Computed values

DFT-PBEsol gives Al5 Nb1 Pt1 W1 (space group No. 25) a mean atomic volume of 15.2 A^3/atom.
N12 gives Fe substituting for Co (next to 6 Al, 2 Co and 4 Ta) in Ta2Co3Al3 (space group P-4m2) (1 in 12) (remark: doubtful) a density of electronic states g(E) within roughly 0.4 eV on either side of the Fermi level of 1.031 states/eV per atom, a spin polarisation near the Fermi level of -0.63 %, a net spin magnetisation per cell of 1.862 μB and a largest single-site spin moment (m_max) of 1.525 μB.
DFT-PBEsol gives a (010)-oriented surface of Rh2 Sc7 Se2 (space group No. 44) (21.0 Å thick film) a theoretical band gap E_g of 0.00 eV.
DFT-PBEsol gives a Te-on-Ti substitution in tetragonal strontium titanium oxide (space group No. 140) (substituted fraction x = 1/8) a ΔE_sub of 8.02 eV.
DFT-r2SCAN predicts that a Si-on-Hg substitution in stannite Cu2HgGeS4 (space group No. 121) (substituted fraction x = 1/4) has a cell parameter a of 5.513 angstrom, a lattice parameter c of 10.41 angstrom, an average bond length at the dopant site (4 nearest neighbors) of 2.153 angstrom and a change in cell volume per atom of -0.602 %.
SCAN+rVV10 predicts that Pd1 Si1 W1 (space group No. 62) (remark: doubtful: it relaxed to a cell whose proportions differ from the given one's by over 8%) has a density of electronic states g(E) within roughly 0.4 eV on either side of the Fermi level of 0.444 states/eV per atom.
DFT-r2SCAN predicts that a neutral Ru vacancy in Nb2Ru (space group I4/mmm) (27-atom cell, Ru-rich) has a defect formation enthalpy ΔH_f of 2.42 eV.
DFT-PBEsol predicts that a (11-20)-oriented surface of Co5 Fe1 Pd2 (space group No. 156) (5.1 Å thick film) has a surface energy per unit area of 2.32 J m-2.
DFT-r2SCAN gives Re8 Sc3 U1 (space group No. 156) a magnetization M of 0.17 Bohr magnetons per atom.
DFT-r2SCAN gives a (110)-oriented surface of H6 Ir1 K2 Na1 (space group No. 225) (5.7 Å thick film) a surface energy per unit area of 0.47 J m-2.
When ZrGeO4 (I41/a) is measured, a = 4.866, c = 10.55 Å. DFT-PBEsol predicts that scheelite-type zirconium orthogermanate has a cell parameter a of 4.867 angstrom and a lattice parameter c of 10.54 angstrom.
DFT-HSE06 gives Al2 Co6 Nb1 Rh6 Ta1 (space group No. 44) (remark: doubtful: the cell may not be fully relaxed) a density of electronic states g(E) within roughly 0.4 eV on either side of the Fermi level of 0.535 states/eV per atom and a ΔH_mix relative to TaRh3Co3Al (Amm2) and NbRh3Co3Al (Amm2) of 0.563 meV atom⁻¹.
mBEEF predicts that Sr2Au4InSn3 (space group C222) has a density of electronic states g(E) within roughly 0.4 eV on either side of the Fermi level of 0.392 states/eV per atom.
r2SCAN+rVV10 predicts that Hf1 N4 Ti2 Zr3 (space group No. 8) has a density of electronic states g(E) within roughly 0.4 eV on either side of the Fermi level of 0.408 states/eV per atom.
DFT-PBEsol gives a (100)-oriented surface of Cs1 Cu1 F3 (space group No. 127) (12.9 Å thick film) (remark: doubtful) an E_vac − E_F of 5.73 eV.
HSE06+D3(BJ) gives a neutral Se interstitial in In7GaSe4S4 (space group P1) (32-atom cell, from the pure elements) (remark: doubtful: it includes the strain energy of another functional's geometry) a defect formation enthalpy ΔH_f of 0.74 eV.